Crystal	Space group	System	Theory	Remark	Volume [Å³ per atom]	measured
orthorhombic tridymite (silicon dioxide)	C222$_1$, orthorhombic	uniaxial strain ∥ [100]: +1%	WC	-	14.1	unstrained SiO2 (C2221): volume 15.08 Å³/atom (diffraction)
HfTiNi$_2$Si$_2$	R3m, rhombohedral	under biaxial strain of -1.5% in the (0001) plane	MACE-MPA-0+D3(BJ) (machine-learned potential)	-	14.5	-
CH$_3$F$_2$NOS	P$\bar{1}$, triclinic	at 0.5 GPa	PET-OMAD-S+D3(BJ) (machine-learned potential)	-	10.7	-
WMoC	Pca21	+1.6% uniaxial strain along [001]	r2SCAN+rVV10	-	12.4	-
Mo$_2$ZrSe$_5$Te	P3m1, trigonal	-	rev-vdW-DF2	-	22.2	-
InBSb$_2$	R3m, rhombohedral	-	PET-OMat-S (machine-learned potential)	-	26.0	-
TiSn2NbSe8	P3m1	-1% biaxial strain in the (0001) plane	r2SCAN+D3(BJ)	-	23.8	-
Zr$_4$NiGaN$_2$	P$\bar{6}$m2, hexagonal	under biaxial strain of +1.5% in the (0001) plane	PBEsol	-	15.3	-
C$_{10}$H$_{10}$F$_6$IN$_2$P	C2/m, monoclinic	under biaxial strain of -0.5% in the (100) plane	rVV10	-	11.7	unstrained C10H10F6IN2P (C2/m): volume 12.43 Å³/atom (170 K, diffraction)
Ba$_2$ScTaO$_6$	P4/mmm, tetragonal	uniaxial strain ∥ [001]: -1%	r²SCAN	-	14.0	-
C2Cl4N3P	Cmcm	at 6 GPa	PET-MAD-S 1.6+D3(BJ) (machine-learned potential)	-	15.5	-
Sr$_2$Zn$_2$As$_3$	C2/m, monoclinic	-	N12	-	23.1	volume 23.86 Å³/atom (173 K, diffraction)
magnesium scandium selenide	I$\bar{4}$, tetragonal	-	PBEsol0	-	28.6	-
Fe$_2$CoPt$_2$Ni$_3$	Pmmm, orthorhombic	-	MACE-MPA-0 (machine-learned potential)	-	12.6	-
dicalcium ruthenate	Cmce, orthorhombic	-	PBEsol	doubtful	12.2	Ca2RuO4 (Pbca): volume 12.69 Å³/atom (diffraction)
Na$_2$ZrSO$_6$	R$\bar{3}$, rhombohedral	-	PBEsol	-	10.2	-
K$_2$CuAgHf$_2$O$_6$	Amm2, orthorhombic	-	PBEsol	-	15.9	-
Ta$_3$AgAu$_2$Zn$_6$	Cmmm, orthorhombic	-	r2SCAN+rVV10	-	15.5	-
AgPt$_3$Cu$_2$Al$_3$	Pmm2, orthorhombic	-	PBEsol	-	16.4	-
HfNbF6	Fm-3m	+1% biaxial strain in the (111) plane	r²SCAN	-	17.7	-
TaWIrNi$_5$	Amm2, orthorhombic	-	r2SCAN+rVV10	-	12.2	-
Na3LiGa4C4	P-6m2	-	SCAN+rVV10	-	14.4	-
MgZn$_2$	C2/c, monoclinic	under biaxial strain of +1% in the (001) plane	r²SCAN	-	16.5	unstrained MgZn2 (P63/mmc): volume 16.23 Å³/atom (diffraction)
ordered PbS₀.₂₅Se₀.₂₅Te₀.₅	Fmmm, no. 69	-	GFN1-xTB (tight binding)	-	27.2	-
Hf$_2$Zr$_4$RuSn$_2$	Amm2, orthorhombic	-	MACE-MPA-0 (machine-learned potential)	doubtful: it relaxed to a cell whose proportions differ from the given one's by over 8%	21.4	-
MgCdGe	F$\bar{4}$3m, cubic	uniaxial strain ∥ [111]: +0.75%	HISS	doubtful: the result may have an error that comes from the set-up or the analysis	22.0	-
PbZn$_4$SSe$_4$	R3m, rhombohedral	-	r²SCAN	-	20.1	-
MoRu3Ni2	Amm2	-2% uniaxial strain along [100]	PBEsol	-	12.7	-
Mn3IrCu2Al3	P-62m	at 12 GPa	r²SCAN	-	13.0	-
CrCu2	Pnma	-	PBEsol	not the ground state; doubtful	11.4	-
Mg$_2$Rh$_3$Pt	R$\bar{3}$m, rhombohedral	at 2.5 GPa	r²SCAN	-	15.9	-
GeSc$_2$S$_4$	C2/m, monoclinic	-	PET-MAD-S 1.6 (machine-learned potential)	-	21.5	-